First-principles data

formula & space group & case & theory & remark & result & experiment \\
\hline
tetragonal Ta$_4$NbC$_5$ & I4/m & - & r²SCAN+SOC & doubtful: it includes the strain energy of another functional's geometry & formation energy -0.73 eV per atom & - \\
C3I3As3 & R-3c & at 3 GPa & optB86b-vdW & - & computed smallest direct gap 1.077 eV & - \\
monoclinic C$_6$H$_6$N$_2$OS$_2$ & P2$_1$ & pressure: 0.5 GPa & vdW-DF2 & - & volume 11.5 Å³ per atom & C6H6N2OS2 (P21) at ambient pressure: volume = 11.79 Å³/atom (203 K, diffraction) \\
monoclinic FeNb$_2$S$_6$ & Cm & +0.8% axial strain in the [010] direction & HSE06+D3 & doubtful & hole mass (harmonic mean over directions) 1.999 m_e & - \\
TiSn3S4Te4 & C2 & +0.75% biaxial strain in the (100) plane & OFR2 & - & density of states within about 0.4 eV of the Fermi level 0.392 states/eV per atom & - \\
cubic Rb$_2$InBiBr$_6$ & Fm-3m & - & LDA & - & formation energy -1.46 eV per atom & - \\
orthorhombic CdHg$_2$ZnO$_4$ & Cmmm & - & r²SCAN & - & density 10.03 g/cm³; mean distance to the nearest neighbour 2.195 Å; lattice constant a 6.715 Å; lattice constant b 9.389 Å; lattice constant c 3.378 Å; mean distance from the Hg site to its 6 nearest neighbours 2.391 Å & - \\
hexagonal Cs$_2$NaP & P6$_3$/mmc & - & vdW-DF3-opt2 & - & hole mass (harmonic mean over directions) 2.337 m_e; shear modulus (Hill average) 7.00 GPa; Young's modulus (Hill average) 17.55 GPa; elastic constant C11 28.59 GPa; elastic constant C12 11.27 GPa & - \\
monoclinic Ca$_2$ZnSn$_2$ & C2/m & - & vdW-DF-C09 & doubtful: it includes the strain energy of another functional's geometry & formation energy -0.61 eV per atom & - \\
rhombohedral barium fluosilicate & R-3 & - & GGA-PBEsol & - & extinction coefficient at 193 nm 0.000 & - \\
Li2ZnBr2I2 & P1 & - & PET-MAD-S 1.6 (machine-learned potential) & - & volume 30.9 Å³ per atom & - \\
monoclinic MgHg$_2$S$_3$ & Cc & - & PET-OMAD-S (machine-learned potential) & - & volume 24.3 Å³ per atom & - \\
triclinic C$_{10}$H$_6$Se$_2$ & P-1 & - & HSE06+D3 & - & computed band gap 3.10 eV & - \\
PbPtO4 & P2/m & - & SevenNet-l3i5 (machine-learned potential) & - & volume 13.2 Å³ per atom & - \\
tetragonal plutonia & I4$_1$/amd & - & r²SCAN & - & magnetic moment 1.33 μB per atom & - \\
Zr3Ni4Ge2Si2 & Immm & - & PET-OMat-S (machine-learned potential) & - & bulk modulus 154 GPa & - \\